- tetragonal CdTeMoO6 (space group P-421m, tetragonal): r²SCAN+D3(BJ) calculated electronic band gap 3.5 eV; vs measured: band gap = 3.59 eV (tetragonal)
- rhombohedral ZrSiC2 (space group R3m, rhombohedral): DFT-PBE calculated electronic band gap 1.0 eV
- hexagonal sodium (Na) (space group P63/mmc, hexagonal): DFT (r2SCAN) calculated electronic band gap 0.0 eV; vs measured: Na (phase not stated): band gap = 0 eV (a metal, no gap)
- orthorhombic MgCdB4H16 (space group Cmm2, orthorhombic): PBE0 calculated electronic band gap 6.5 eV
- ZrMoSe2Te2 (space group Cm), sheet, 2 layers: PBE+D3(BJ) calculated electronic band gap 0.0 eV
- orthorhombic TlSbSn2O6(010) slab (space group Amm2, orthorhombic), 5.8 Å thick: optB88-vdW calculated electronic band gap 2.6 eV
- L11 silver antimony telluride(11-20) slab, 6.4 Å thick: DFT-PBEsol calculated electronic band gap 0.0 eV; vs measured: bulk AgSbTe2 (Fm-3m): band gap = 0.01 eV (very narrow gap, indirect)
- rhombohedral GeBiSbS4 (space group R3m, rhombohedral), nanosheet, 1 ML: DFT-PBEsol calculated electronic band gap 0.8 eV
- zinc-blende tin carbide: HSE06@PBE calculated electronic band gap 1.5 eV
- rhombohedral CuAl2S4 (space group R3m, rhombohedral), nanosheet, 1 ML: DFT (LDA) calculated electronic band gap 0.0 eV
- hexagonal Fe3Pt3Sb2As (space group P-6, hexagonal): DFT (r2SCAN) calculated electronic band gap 0.0 eV
- monoclinic Hf2SSe2Te (space group Pm, monoclinic), nanosheet, 4-layer stack: rev-vdW-DF2 calculated electronic band gap 0.0 eV
- W2MoS6 (space group Cm), sheet, 2 layers: rev-vdW-DF2 calculated electronic band gap 1.2 eV
- corundum-type gallium oxide: HSE03 calculated electronic band gap 4.3 eV; vs measured: band gap = 5.1 eV (α, corundum)
- cubic SiGe7 (space group P-43m, cubic): hybrid DFT (HSE06) calculated electronic band gap 0.9 eV
- omega-phase zirconium(0001) slab, 14.7 Å thick: DFT (r2SCAN) calculated electronic band gap 0.0 eV; vs measured: bulk Zr (ω, P6/mmm): band gap = 0 eV (a metal, no gap)
- trigonal ZrSeTe (space group P3m1, trigonal), nanosheet, 3-layer stack: optB86b-vdW calculated electronic band gap 0.0 eV
- orthorhombic HfSn3O8(010) slab (space group Cmmm, orthorhombic), 3.4 Å thick: DFT (r2SCAN) calculated electronic band gap 0.0 eV
- ThBi2 (space group P4/nmm): r²SCAN+SOC calculated electronic band gap 0.0 eV
- orthorhombic CsCNS (space group Pnma, orthorhombic): DFT (LDA) calculated electronic band gap 4.1 eV
- monoclinic RhCoPt2 (space group C2/m, monoclinic): DFT-PBEsol calculated electronic band gap 0.0 eV
- cubic Ca2OsH6(111) slab (space group Fm-3m, cubic), 8.3 Å thick: DFT-PBE calculated electronic band gap 2.6 eV
- TaWMoP3 (space group Amm2), (010) surface, 9.7 Å film: DFT-PBE calculated electronic band gap 0.0 eV
- orthorhombic In2B2AlSb5 (space group C2221, orthorhombic): PBEsol+D3 calculated electronic band gap 0.0 eV
- trigonal BAlN2(11-20) slab (space group P3m1, trigonal), 8.6 Å thick: hybrid DFT (HSE06) calculated electronic band gap 3.8 eV
- O1-NiO2 (space group P-3m1), sheet, 1 layer: rev-vdW-DF2 calculated electronic band gap 1.3 eV
- BPC2 (space group P2221), (110) surface, 8.6 Å film: HSE06@PBE calculated electronic band gap 0.9 eV
- zinc-blende AlP (space group F-43m), (110) surface, 7.8 Å film: DFT-PBE calculated electronic band gap 1.5 eV; vs measured: bulk AlP (zincblende, F-43m): band gap = 2.42 eV (300 K, indirect)
- rhombohedral IGZO (InGaZnO4) (space group R3m, rhombohedral): HSE06+D3(BJ)-ATM calculated electronic band gap 2.8 eV; vs measured: InGaZnO4 (R-3m): band gap = 3.27 eV (powder, optical gap)
- In3P2As (space group Imm2), (010) surface, 18.9 Å film: DFT-PBEsol calculated electronic band gap 0.6 eV
- monoclinic GeSiN2O(010) slab (space group Cm, monoclinic), 7.5 Å thick: HSEsol calculated electronic band gap 3.1 eV
- hexagonal MoSSe (space group P63mc, hexagonal): HSE06@PBE calculated electronic band gap 1.1 eV; vs measured: MoSSe (P3m1): optical gap = 1.78 eV (film, 1 layer, 0 K, photoluminescence of the neutral exciton)